Computed values

| Formula | Symmetry | Case | measured | Method | Result |
|---|---|---|---|---|---|
| scheelite-type ScVO₄ | - | -0.75% (001) biaxial strain | unstrained ScVO4 (I41/amd): optical gap 3.49 eV (77 K, lowest band of the luminescence excitation spectrum) | DFT-PBEsol | calculated lowest direct bandgap 2.408 eV |
| ReAlSi | #107 | - | - | WC | calculated lowest direct bandgap 0.947 eV |
| K₂Li₂ZrTe₄ | #21 | - | - | hybrid DFT (HSE06) | calculated lowest direct bandgap 2.184 eV |
| CsNaLiAs | #160 | - | - | r²SCAN+D3(BJ) | calculated lowest direct bandgap 0.387 eV |
| wurtzite BAs | #186 | - | BAs (zinc blende, F-43m): smallest direct gap 4.12 eV (300 K, spectroscopic ellipsometry) | hybrid DFT (HSE06) | calculated lowest direct bandgap 3.020 eV |
| 4H-ZnS | - | - | band gap 3.85 eV (4H) | optB88-vdW | calculated lowest direct bandgap 1.988 eV |
| CdSnP₂ chalcopyrite | - | sheared by +4.5% between the [110] and [001] axes | unstrained CdSnP2 (I-42d): band gap 1.23 eV (77 K, direct, A transition, photoluminescence) | hybrid DFT (HSE06) | calculated lowest direct bandgap 1.028 eV; E_strained − E_unstrained 7.125 meV per atom; shearing stress (τ) 1.988 GPa |
| Sr₂SnI₆ | #12 | - | - | DFT (LDA) | calculated lowest direct bandgap 2.433 eV |
| CuAu-I ordered In₀.₅Ga₀.₅As | - | - | In0.5Ga0.5As (alloy, F-43m): band gap 0.81 eV | hybrid DFT (HSE06) | calculated lowest direct bandgap 0.665 eV |
| LaNbO4 | P2/c | - | LaNbO4 (monoclinic fergusonite, C2/c): band gap 4.35 eV (powder, UV-vis diffuse reflectance) | hybrid DFT (HSE06) | calculated lowest direct bandgap 5.223 eV |
| KTaO₃ | #221 | +2% [111] uniaxial strain, lateral dimensions fixed | unstrained KTaO3 (Pm-3m): smallest direct gap 4.35 eV (single crystal, spectroscopic ellipsometry) | hybrid DFT (HSE06) | calculated lowest direct bandgap 4.053 eV; E_strained − E_unstrained 5.209 meV per atom; longitudinal stress in uniaxial tension (+) or compression (−) 6.917 GPa |
| Mg₂CdZnSe₄ | #160 | - | - | hybrid DFT (HSE06) | calculated lowest direct bandgap 2.289 eV |
| RaAuSeF | #129 | - | - | EV93 | calculated lowest direct bandgap 0.702 eV |
| RbGaC2O6 | R-3 | on the lattice of RbAlC2O6 | - | DFT (LDA) | calculated lowest direct bandgap 4.877 eV |
| Rb2K3AuO2Te | Pmm2 | - | - | hybrid DFT (HSE06) | calculated lowest direct bandgap 2.537 eV; reciprocal of the direction-averaged inverse hole effective mass 1.763 m_0 |
| Al₄NAs₂Sb | #121 | at p = 0.5 GPa | - | hybrid DFT (HSE06) | calculated lowest direct bandgap 1.711 eV |